DFT results

With MACE-MPA-0 (machine-learned potential), we obtain for Al3BN3Sb [Amm2] a mean atomic volume of 13.6 A^3/atom.

Calculations on ordered CdS0.25Se0.5Te0.25 [Pmm2] (external pressure of 2 GPa) with HSE06@PBE yield a theoretical smallest valence-to-conduction band gap at the same k-point of 1.163 eV.

With r2SCAN+rVV10, we obtain for VRe3Te8 [R-3m] (in the VMn3Te8 lattice) a theoretical band gap of 0.00 eV.

With HSE06+BSE, we obtain for SrN6 [P21/m] an Eb^exc of the direct-exciton ground state of 2.506 eV, an optical reflectivity at a wavelength of 589 nm of 8.472 % and an index of refraction at 589 nm of 1.821.

With GGA-PBEsol, we obtain for copper aluminum sulfide [P4_2/m] a Debye temperature from elastic wave velocities of 191.6 K.

Calculations on L12 ZrAl3 [Pm-3m] with SevenNet-l3i5 (machine-learned potential) yield a G_Hill of 27.15 GPa, a modulus of elasticity (Hill average) of 74.81 GPa, a single-crystal elastic constant C11 of 137.7 GPa, a single-crystal elastic constant C12 of 84.08 GPa, a single-crystal elastic constant C44 of 27.37 GPa and a Poisson's ratio (Hill) of 0.378. As measured, ZrAl3 (I4/mmm) has a Young's modulus of 200 GPa (295 K, Berkovich nanoindentation) and a Poisson's ratio of 0.19 (single crystal).

With GGA-PBEsol, we obtain for KSbF6 [R-3] an E_f of -2.55 eV per atom.

With evGW0@r2SCAN, we obtain for La2STeH2 [P-3m1] (+3% strain along the [1-100] axis, no transverse cell relaxation) a theoretical band gap of 3.09 eV.

With HSE06+D3, we obtain for PtSeS [Pm] (Pm-type order, 46% pairs of dissimilar atoms) a theoretical smallest valence-to-conduction band gap at the same k-point of 1.457 eV and a ΔE relative to the P2/m ordered structure (67% unlike pairs) of 5.926 meV/atom.

With MS2, we obtain for TaCrIr6 [P4/mmm] (remark: doubtful: it includes the strain energy of another functional's geometry) an E_f of -0.42 eV per atom.

With SCAN, we obtain for Nb2Pt3 [I4/mmm] (remark: doubtful: it includes the strain energy of another functional's geometry) an E_f of -0.77 eV per atom.

With GGA-PBEsol, we obtain for PbGe4S2Te3 [Cm] an E_f of -0.20 eV per atom.

Calculations on ScGaAlN3 [P3m1] (applied [0001]–[11-20] shear of +1.8%) with HSE yield a theoretical band gap of 2.50 eV.

With SevenNet-0 (machine-learned potential), we obtain for La3CuTiS7 [P6_3] (remark: without LO-TO splitting) a highest phonon wavenumber at q = 0 (without LO–TO splitting) of 407 cm⁻¹.

With DFT-LDA, we obtain for Sn2VMo2Te10 [P-3m1] a net magnetization of 0.08 μ_B/atom.

With GGA-PBEsol, we obtain for orthorhombic calcium zirconium oxide [Pnma] (-0.8% [010] uniaxial strain) a median energy of optical transitions of 7.949 eV, an energy difference ΔE with respect to the unstrained lattice of 0.717 meV/atom and a σ_uniaxial (tensile > 0) of -2.023 GPa.

Calculations on Ti4ZnRh [P4/nmm] (-0.75% uniaxial strain along [110]) with PET-OMAD-S (machine-learned potential) yield a mean atomic volume of 15.3 A^3/atom.

Calculations on Ni2CuSn [P4/mmm] with r²SCAN yield an a-axis length of 3.794 angstrom, a c-axis length of 3.610 angstrom, a mass density of 9.577 g/cc and a nearest-neighbor distance averaged over all atoms of 2.618 angstrom.

With GGA-PBEsol, we obtain for CsUZrTe5 [Pmma] (applied [001]–[010] shear of +0.75%) (remark: doubtful) a net magnetization of 0.21 μ_B/atom.

With mBEEF, we obtain for dinickel boride [I4/mcm] (-0.5% [001] uniaxial strain) a mean density of states in a window of roughly ±0.2 eV centred on EF of 0.573 states/eV per atom.

Calculations on Co3PtNi2 [P3m1] with N12 yield a mean density of states in a window of roughly ±0.2 eV centred on EF of 1.140 states/eV per atom, a spin polarization ratio near the Fermi energy of -72.39 % and a largest atomic spin magnetic moment of 1.691 μB.

With r²SCAN, we obtain for zirconium germanate [P4/nbm] (+2% biaxial strain in (001), no Poisson relaxation) (remark: doubtful) an electron effective mass of 1.80 m0.

Calculations on In3Ga2As5 [P4/mmm] with GGA-PBEsol (remark: doubtful) yield a mean density of states in a window of roughly ±0.2 eV centred on EF of 0.387 states/eV per atom.

With rev-vdW-DF2, we obtain for GaAlAsBi [Pmn2_1] a mean atomic volume of 27.7 A^3/atom.

With SG4, we obtain for C4H9N5 [C2/c] ((001) plane strained biaxially by -1.5%) an electron effective mass of 4.46 m0.

Calculations on yttrium nickel borocarbide [I4/mmm] (applied [001]–[100] shear of +3%) with GGA-PBEsol yield a mean density of states in a window of roughly ±0.2 eV centred on EF of 0.476 states/eV per atom, an energy difference ΔE with respect to the unstrained lattice of 1.858 meV/atom and a τ of 1.878 GPa.

Calculations on CoPt2Pd2 [I4/mmm] (at 10 GPa) with PBEsol+DMFT yield a theoretical band gap of 0.00 eV.

Calculations on Na2AuCoO4 [Pm] with HSE yield a theoretical band gap of 3.57 eV.

Calculations on GdAlH6 [R-3m] with GGA-PBEsol yield a net magnetization of 0.88 μ_B/atom.

Calculations on Hf2MnPt9 [I4/mmm] with GGA-PBEsol (remark: not the ground state) yield an E_f of -0.83 eV per atom.

Calculations on MgVF6 [P4/mmm] (P4/mmm-type order, 33% pairs of dissimilar atoms) with r²SCAN (remark: doubtful) yield a spin polarization ratio near the Fermi energy of 61.57 %.

With HSE12, we obtain for Ba2LuRuO6 [Fm-3m] (started as R-3) (remark: not the ground state) a theoretical band gap of 2.66 eV.